DFT results

Formula  Symmetry  Theory  Theoretical E_g (G0W0) [eV]  experimental value
Bi3 In1 O16 Ta4  P1, triclinic  G0W0@r2SCAN  4.47  -
Ca1 O9 Sr2 Ti3  P4/mmm, tetragonal  G0W0@r2SCAN  3.73  -
CsLa2I7  Cmmm  G0W0@r2SCAN  3.87  -
Bi3O2S3  I4/mmm  G0W0@r2SCAN  0.99  -
Na3InF6  P21/c  G0W0@r2SCAN  10.24  -
4H-SnS2  -  G0W0@r2SCAN  2.15  band gap = 2.22 eV (4-layer polytype, optical absorption)
spinel MgGa2O4  -  G0W0@r2SCAN  6.04  -
In1 S6 Sc3  I41/amd, tetragonal  G0W0@r2SCAN  2.32  -